Simulation summary

## wurtzite HgSe (P6₃mc), (112̄0)-oriented surface, 4.3 Å film
PET-OMAD-S (machine-learned potential) results
surface energy γ: 0.14 J/m²

## La₂YNbO₇ (Ama2)
PBE0@PBE results
theoretical energy gap: 5.59 eV

## hexagonal Y₂O₃ (P3̄m1), (0001)-oriented surface, 11.6 Å film
WC results
remark: doubtful: it includes the strain energy of another functional's geometry
surface energy γ: 0.85 J/m²
measured: Y2O3 (cubic, Ia-3): mean surface energy = 1.66 J/m² (surface enthalpy)

## ZnGePAs (R3m)
SevenNet-0 (machine-learned potential) results
polycrystalline shear modulus in the Voigt-Reuss-Hill approximation: 12.69 GPa
modulus of elasticity (Hill average): 35.47 GPa
second-order elastic constant C11: 65.00 GPa
second-order elastic constant C12: 49.68 GPa
second-order elastic constant C13: 47.60 GPa
second-order elastic constant C33: 115.9 GPa

## HgZnS₂ (P3m1), (112̄0)-oriented surface, 7.9 Å film
DFT-LDA results
electron affinity: 4.15 eV

## FeNbSe₄ (P6̄m2)
DFT-LDA results
density of states N(E) averaged over approximately EF ± 0.4 eV: 0.675 states/eV per atom
spin polarization near EF: -10.54 %
maximum atom-resolved spin moment: 1.735 μB

## In₃Ga₃PAs₅ (Pmm2), neutral vacant arsenic site (VAs) (site 2 of 3), 24-atom cell, from the pure elements
rSCAN results
remark: doubtful: it includes the strain energy of another functional's geometry
formation enthalpy: 2.98 eV

## ZnAlInSe₄ (I4̄), neutral vacant aluminum site (VAl), 35-atom cell, from the pure elements
GGA-PBE results
remark: doubtful
formation enthalpy: 4.95 eV

## TiNbMo₂ (Imm2), (010)-oriented surface, 4.4 Å film
GGA-PBEsol results
vacuum work function: 4.43 eV

## hexagonal-diamond Ge (P6₃/mmc), (112̄0)-oriented surface, 6.0 Å film, hydrogen-capped
GGA-PBE results
E_vac − E_VBM: 4.91 eV

## NbWS₄ (P6̄m2), iron-on-niobium substitution (FeNb), 1 in 4
MACE-MPA-0 (machine-learned potential) results
remark: doubtful: it includes the strain energy of another functional's geometry
energy of substitution: 2.31 eV

## cubic double perovskite Ba₂NaOsO₆, zirconium-on-barium substitution (ZrBa), 1 in 8
PET-OMat-S (machine-learned potential) results
energy of substitution: -1.08 eV

## NiAg, (110)-cut slab, about 8 Å thick
GGA-PBEsol results
density of states N(E) averaged over approximately EF ± 0.2 eV: 1.419 states/eV per atom
spin polarization near EF: -72.03 %
maximum atom-resolved spin moment: 0.469 μB

## HgZn₃Te₄ (P3m1), neutral antisite tellurium on the zinc sublattice (TeZn) (site 1 of 3), 32-atom cell
mBJ results
theoretical widest band gap in the vicinity of the Fermi level: 0.605 eV
theoretical energy separation between the highest filled and lowest empty states: 0.605 eV

## 2H-InAs, (101̄0)-oriented surface, 7.5 Å film
PBE0+D3(BJ) results
theoretical energy gap: 2.09 eV
measured: InAs (wurtzite, P63mc): band gap = 0.48 eV (nanostructure, 10 K, polarized photocurrent spectroscopy)

## Cr (Im-3m), (111) surface, 6.5 Å film
r2SCAN+rVV10 results
density of states N(E) averaged over approximately EF ± 0.2 eV: 1.274 states/eV per atom

## rock-salt TiC
AM05 results
density of states N(E) averaged over approximately EF ± 0.4 eV: 0.156 states/eV per atom

## InGa₂AsSb₂ (P3m1), neutral antisite antimony on the arsenic sublattice (SbAs), 24-atom cell, from the pure elements
MACE-MPA-0 (machine-learned potential) results
formation enthalpy: 0.11 eV

## InGaN₂ (P3m1)
GGA-PBEsol results
theoretical energy gap: 0.33 eV
measured: In0.5Ga0.5N (alloy, wurtzite, P63mc): band gap = 1.75 eV (film, 295 K, optical absorption)

## SnSi₂Ge₃ (P3m1), neutral antisite germanium on the tin sublattice (GeSn), 24-atom cell, from the pure elements
PET-OMAD-S (machine-learned potential) results
formation enthalpy: -0.29 eV

## HfNbS4 (P-3m1), neutral Li interstitial, 24-atom cell
rVV10 results
density of states N(E) averaged over approximately EF ± 0.4 eV: 0.388 states/eV per atom

## Ga₄Al₃As₇ (Cm)
DFT-LDA results
theoretical widest band gap in the vicinity of the Fermi level: 0.581 eV
theoretical energy separation between the highest filled and lowest empty states: 0.581 eV

## Al₄PAs₃ (Pmm2)
PBE0 results
theoretical widest band gap in the vicinity of the Fermi level: 2.723 eV
theoretical energy separation between the highest filled and lowest empty states: 2.723 eV

## ZrO₂ (Pca2₁), (100)-oriented surface, 5.3 Å film
r2SCAN0 results
theoretical energy gap: 6.36 eV
measured: bulk ZrO2 (phase not stated): band gap = 5.8 eV